First-principles data

Task: estimate the MS2 result for Co2FeSi [Fm-3m].
Answer: magnetic moment per atom 1.4 Bohr magnetons per atom
Experimentally, it has a saturation moment per atom of 1.488 μB (full Heusler L21).

Q: What does r²SCAN give for SrCaSi4 [I-4m2]?
A: The volume is 22 Å³/atom.

Task: estimate the r2SCAN+rVV10 result for Cu4O7PSc4 [P-3m1] (well-separated dopants).
Answer: net μ_spin per cell 1.975 μ_B and largest local spin magnetic moment μ_spin 0.235 μ_B

Q: What does HISS+SOC give for a sheet of Bi2In3SbTe9 [Cm] (2 layers) (remark: doubtful)?
A: The E_vac − E_VBM is 5.4 eV.